First-principles data

1. trigonal Ga4Te2SeS in P3m1, P3m1-ordered, unlike-pair fraction 12%: PET-MAD-S 1.6+D3(BJ) (machine-learned potential) formation energy -0.55 eV per atom
2. orthorhombic NbTaAsP in Imm2, strained +6.75% in shear between [001] and [010]: PBEsol calculated band gap 0.00 eV
3. orthorhombic AlGa2As3 in Imm2, biaxially strained by +2% in the (001) plane, cell otherwise fixed: GFN1-xTB (tight binding) (remark: without LO-TO splitting) highest zone-center phonon frequency 301 cm⁻¹
4. MoN in P63/mmc: SCAN density of states within about 0.2 eV of the Fermi level 0.343 states/eV per atom
5. SrRuO3 in Cmcm: PBE volume 12.4 Å³ per atom [expt.: SrRuO3 (Pnma): volume = 12.08 Å³/atom (diffraction)]
6. orthorhombic W2VKO8 in Imma: PBE+U formation energy -2.30 eV per atom
7. hexagonal MoTaV2S8 in P-6m2, +0.75% isotropic strain within the (0001) plane: PBEsol net magnetic moment 0.14 μB per atom
8. orthorhombic Cd3PSb in Pmm2: MS2 density of states within about 0.2 eV of the Fermi level 0.170 states/eV per atom
9. orthorhombic BaK2Si4 in Ima2, +1.5% isotropic strain within the (001) plane: PBE longest distance from Si to its first shell of neighbours 2.466 Å, strain normal to the (001) plane -1.226 %
10. Ga3Al3P2As4 in P3m1, +3.38% shear strain between [1-100] and [0001]: PBEsol calculated smallest direct gap 0.972 eV
11. MgSn3 in Cmmm, on the lattice of MgIn3: PBEsol (remark: doubtful: the k-mesh, or the interpolation on it, may be too coarse) density of states within about 0.2 eV of the Fermi level 0.526 states/eV per atom, mean Fermi velocity 8.740 10⁵ m/s
12. hexagonal ZrSc2N2S2 in P-6m2: PBE density 3.783 g/cm³, mean distance to the nearest neighbour 2.366 Å, lattice constant a 3.499 Å, lattice constant c 11.31 Å, mean distance from the Sc site to its 7 nearest neighbours 2.560 Å
13. BiGe2SbS5, sheet, +2.25% biaxial strain in its plane: PW91 (remark: doubtful) electron affinity 5.14 eV
14. MgZnGeSiO6 in R3: GW (G0W0 from PBE) calculated band gap 5.52 eV
15. Mn4NiZn5 in Cmmm, +2% biaxial strain in the (001) plane: PBEsol density of states within about 0.2 eV of the Fermi level 0.655 states/eV per atom, spin polarisation near the Fermi level -35.36 %, largest spin moment on one atom 2.788 μB, energy relative to the unstrained cell 1.101 meV/atom, mean in-plane stress, positive in tension 0.872 GPa
16. monoclinic Bi3Sb3Se4Te5 in Cm: PET-OMat-S+D3(BJ) (machine-learned potential) formation energy -0.23 eV per atom